DFT results

Crystal, Space group, Case, Method, Remark, Calculated energy gap [eV], lab value
ordered Cd0.25Mg0.75S0.25Te0.75, Pmm2, -, PBE0, -, 2.87, -
MoSTe, R3m, -, DFT (r2SCAN), -, 0.42, -
PdSeO3, P21/m, "sheet, 1 layer", rev-vdW-DF2, -, 1.05, "PdSeO3 (P21/m): optical gap 2.71 eV (nanostructure, 2 layers, UV-vis absorption)"
alpha-SnS, Pnma, -, revPBE, -, 0.95, "band gap 1.09 eV (orthorhombic, 300 K, direct)"
MoSeTe, P63mc, -, rSCAN, -, 0.65, -
Nb, -, "film, in (001) orientation,, roughly 10 angstroms thick", DFT (r2SCAN), -, 0.00, -
LiCl, P6_3mc, -, PBE+D3(BJ), -, 5.85, LiCl (Fm-3m): band gap 9.4 eV
WCrO6, Pmma, -, DFT (PBEsol), -, 0.00, -
ordered InTe0.5S0.5(1 0 0), Pmn2_1, 6.4 Å slab, HSEsol, -, 0.89, -
MnCoSn, P63/mmc, "(11-20) surface, 8.6 Å film", DFT (PBEsol), -, 0.00, -
Si2CN4(1 0 0), Aea2, 13.8 Å slab, DFT (PBE), -, 3.75, -
NiFe, P-6m2, "(11-20) surface, 7.4 Å film", RPBE, -, 0.00, -
epsilon-GaTe, P-6m2, "nanosheet, 1L", DFT (LDA), -, 1.55, "GaTe (C2/m): band gap 1.67 eV (nanostructure, 4 layers, room-temperature photoluminescence peak)"
HfPtS2Se2, Pm, -, rev-vdW-DF2, -, 0.50, -
ordered Ga0.6Al0.4As0.8P0.2, Cm, -, DFT (LDA), -, 1.27, -
Ni2SbPS6, P31m, -, hybrid DFT (HSE06), -, 0.00, -
InAl2P3, P3m1, -, HSE06@PBE, -, 1.96, -
ZrPtSi(0 1 0), Pnma, 5.9 Å slab, DFT (PBE), -, 0.00, -
3R-MoS2, -, "nanosheet, 3-layer-thick film", HSE06@PBE, "doubtful: the step to a band edge, which was taken from another method's bands, may not hold here", 1.51, -
Si2CGe, I-42d, -, hybrid DFT (HSE06), -, 1.11, -
ordered In0.375Ga0.625Se, -, nanosheet, DFT (PBEsol), -, 1.80, -
ordered W0.5Mo0.5O3, Pmn2_1, -, DFT (PBE), -, 1.21, -
ordered Mg0.5Zn0.5GeO3, Cm, -, mBJ, -, 3.49, -
ordered Mg0.5Hg0.5Se, P3m1, -, HSE06@PBE, -, 1.18, -
roquesite (CuInS2), -, "(1 1 0) surface, 7.8 Å slab", hybrid DFT (HSE06), -, 1.76, "bulk CuInS2 (chalcopyrite, I-42d): band gap 1.55 eV (single crystal, optical absorption)"
TiRuGe, -, "(001) film, about 12 Å thick (on the ordered crystal's own axes), with Si for the outermost Ti", DFT (PBEsol), -, 0.00, -
PbZnSeTe, R3m, -, hybrid DFT (HSE06), -, 0.91, -
TiAlN2(11-20), P3m1, 7.9 Å slab, DFT (LDA), -, 0.00, -
Ge2N2O(0 1 0), Cmc2_1, 11.7 Å slab, HSE06@PBE, -, 3.00, -
t-HfO2(1 0 0), -, 5.3 Å slab, DFT (PBE), -, 2.49, "HfO2 (phase not stated): band gap 5.6 eV (approximate, gate dielectric)"
L10 TiGa(1 1 0), -, 3.9 Å slab, revPBE, -, 0.00, -
CsCl-type TiCo(1 1 0), -, 10.5 Å slab, DFT (PBEsol), -, 0.00, "bulk TiCo (Pm-3m): band gap 0 eV (a metal, no gap)"